Computed values

CuSbS3 (space group R-3)
functional: HSE06
calculated band gap: 1.19 eV

GaBaN (space group No. 63)
functional: r2SCANh
calculated band gap: 0.00 eV

PtIn2 (space group Fm-3m)
functional: r2SCAN+rVV10
calculated band gap: 0.00 eV

SnCd15Mg8S24 (space group No. 1)
functional: r2SCANh
calculated band gap: 1.76 eV

SnBaNa (space group No. 44)
functional: HSE06 with spin-orbit coupling
calculated band gap: 0.07 eV

Bi8Ga15TiP8 (space group No. 5)
functional: r2SCAN+rVV10
calculated band gap: 0.43 eV

CaHfS3 (calcium hafnium sulfide) (space group No. 62)
functional: HSE06
calculated band gap: 2.34 eV

OsPr3O7 (space group No. 63)
functional: HSE06
remark: 4f levels left out
calculated band gap: 2.47 eV

Zn24Hg7GeSe32 (space group No. 8)
functional: HSE06
calculated band gap: 1.12 eV

CsBF4 (cesium tetrafluoroborate) (space group No. 62)
functional: r2SCAN
calculated band gap: 8.71 eV

HgMgO2 (space group No. 166)
functional: G0W0 with spin-orbit coupling
calculated band gap: 3.43 eV

Ag2BaS2 (space group No. 164)
functional: DD-r2SCANH with spin-orbit coupling
calculated band gap: 2.31 eV

rock-salt barium polonide
functional: HSE06
calculated band gap: 2.11 eV

Al6Cr (space group No. 63)
functional: r2SCAN
calculated band gap: 0.00 eV

Ga3PdSr (space group No. 63)
functional: r2SCAN+rVV10
calculated band gap: 0.00 eV

defect chalcopyrite Al2CdTe4
functional: r2SCAN
calculated band gap: 2.18 eV

Bi4Au3La3 (space group No. 220)
functional: HSEsol
calculated band gap: 0.81 eV

LiMgBO3 (lithium magnesium borate) (space group No. 174)
functional: r2SCAN+U
calculated band gap: 5.30 eV

reidite-type hafnium silicate
functional: HSE06
calculated band gap: 6.73 eV
measured: HfSiO4 (amorphous): band gap 6.0 eV

ZrTi2O6 (space group P1)
functional: DD-r2SCANH with spin-orbit coupling
calculated band gap: 4.68 eV

Ti3PbO7 (space group No. 11)
functional: G0W0 with spin-orbit coupling
calculated band gap: 3.70 eV

Cu2SrGeSe4 (space group No. 40)
functional: HSEsol
calculated band gap: 1.79 eV

Hg2TeCl3 (space group No. 14)
functional: r2SCAN+D4
calculated band gap: 2.41 eV

SnMgAg2S4 (space group No. 121)
functional: HSE06
calculated band gap: 1.65 eV

δ-gadolinium pyrosilicate (space group No. 62)
functional: HSE06
calculated band gap: 6.87 eV

Ga6Sr5O14 (space group No. 14)
functional: HSE06
calculated band gap: 4.76 eV

Bi7Ge8SbTe20 (space group No. 156)
functional: HSE06
calculated band gap: 0.97 eV

Bi3AsTe6 (space group No. 160)
functional: HSE06 with spin-orbit coupling
calculated band gap: 0.07 eV

Zn3CdSe4 (space group No. 215)
functional: HSE06
calculated band gap: 2.05 eV
measured: Zn3CdSe4 (alloy, F-43m): band gap 2.46 eV (film, 15 K, photoluminescence)

Bi2PbTl5 (space group No. 55)
functional: r2SCAN
calculated band gap: 0.00 eV

SbSe2 (space group No. 12)
functional: HSE06
calculated band gap: 1.29 eV

Ga3Sr3SbSi2O14 (space group No. 150)
functional: HSE06
calculated band gap: 5.52 eV